{"formula": "Hf₆TeSe₃", "sg": "Amm2, No. 38", "xc": "r²SCAN+D3(BJ)", "mean density of states in a window of roughly ±0.2 eV centred on E_F [states/eV per atom]": 0.319}
{"formula": "NbGe", "sg": "P2₁3, No. 198", "xc": "r²SCAN-L", "mean density of states in a window of roughly ±0.2 eV centred on E_F [states/eV per atom]": 0.444}
{"formula": "TaAu", "sg": "P4/mmm, No. 123", "case": "in the TaPt lattice", "xc": "WC", "mean density of states in a window of roughly ±0.2 eV centred on E_F [states/eV per atom]": 0.703, "⟨v_F⟩ [10⁵ m/s]": 6.194}
{"formula": "SrCd₂PtPb", "sg": "I4mm, No. 107", "case": "in the SrMg₂PtPb lattice", "xc": "LDA", "mean density of states in a window of roughly ±0.2 eV centred on E_F [states/eV per atom]": 0.525}
{"formula": "Ag4Zn2Al", "sg": "I4/mmm", "xc": "HISS+SOC", "mean density of states in a window of roughly ±0.2 eV centred on E_F [states/eV per atom]": 0.280}
{"formula": "Fe3Ge", "sg": "Fm-3m", "case": "+3% biaxial strain in the (110) plane, other dimensions held", "xc": "WC", "mean density of states in a window of roughly ±0.2 eV centred on E_F [states/eV per atom]": 0.910, "⟨v_F⟩ [10⁵ m/s]": 3.140, "electron spin polarization in an energy window around E_F [%]": -29.27, "maximum atom-resolved spin moment [μ_B]": 2.575, "experiment": "unstrained Fe3Ge (Pm-3m): ordered moment = 2.2 μB (for Fe, magnetization and Mossbauer spectroscopy)"}
{"formula": "Nb₂W₂CN₃", "sg": "P3m1, No. 156", "xc": "GGA-PBEsol", "mean density of states in a window of roughly ±0.2 eV centred on E_F [states/eV per atom]": 0.252, "polycrystalline shear modulus in the Voigt-Reuss-Hill approximation [GPa]": 245.1, "Young's modulus E in the Hill approximation [GPa]": 599.6, "C11 [GPa]": 640.6, "C12 [GPa]": 225.2, "C13 [GPa]": 183.0}
{"formula": "Nb₄CN₂", "sg": "I-4m2, No. 119", "xc": "r²SCAN", "mean density of states in a window of roughly ±0.2 eV centred on E_F [states/eV per atom]": 0.451}
{"formula": "NbWAu8", "sg": "Cmmm", "xc": "HSE03", "mean density of states in a window of roughly ±0.2 eV centred on E_F [states/eV per atom]": 0.378}
{"formula": "Ti₄Ru₃Cu", "sg": "Pmmm, No. 47", "case": "in the Ti₄Co₃Cu lattice", "xc": "r²SCAN", "mean density of states in a window of roughly ±0.2 eV centred on E_F [states/eV per atom]": 0.578}
{"formula": "AgSn2", "sg": "Fm-3m", "case": "on the lattice of CuSn2", "xc": "rSCAN", "remark": "doubtful", "mean density of states in a window of roughly ±0.2 eV centred on E_F [states/eV per atom]": 0.407, "⟨v_F⟩ [10⁵ m/s]": 11.99}
{"formula": "Cu2CdSnSTe3", "sg": "Cm", "case": "at 0.5 GPa", "xc": "LDA", "mean density of states in a window of roughly ±0.2 eV centred on E_F [states/eV per atom]": 0.070}
{"formula": "SiSn", "sg": "Pmna", "xc": "LDA", "mean density of states in a window of roughly ±0.2 eV centred on E_F [states/eV per atom]": 0.074}
{"formula": "Ti₂PdN", "sg": "R-3m, No. 166", "xc": "r²SCAN", "mean density of states in a window of roughly ±0.2 eV centred on E_F [states/eV per atom]": 0.552, "⟨v_F⟩ [10⁵ m/s]": 3.397, "direction-averaged Drude plasma frequency [eV]": 3.955, "free-carrier plasma energy in the ab plane [eV]": 4.494, "ρ_0λ averaged over transport directions [10⁻¹⁶ Ω m²]": 12.93, "resistivity–mean free path product in the basal plane [10⁻¹⁶ Ω m²]": 10.15}
{"formula": "Sn2SiGe3", "sg": "P3m1", "xc": "optB86b-vdW", "mean density of states in a window of roughly ±0.2 eV centred on E_F [states/eV per atom]": 0.071}
{"formula": "fluorite-type lutetium dihydride", "case": "+1.5% shear, axes [001] and [110]", "xc": "HSE06", "mean density of states in a window of roughly ±0.2 eV centred on E_F [states/eV per atom]": 0.160, "⟨v_F⟩ [10⁵ m/s]": 8.739, "energy relative to the unstrained structure [meV per atom]": 0.610, "shear stress τ [GPa]": 1.241}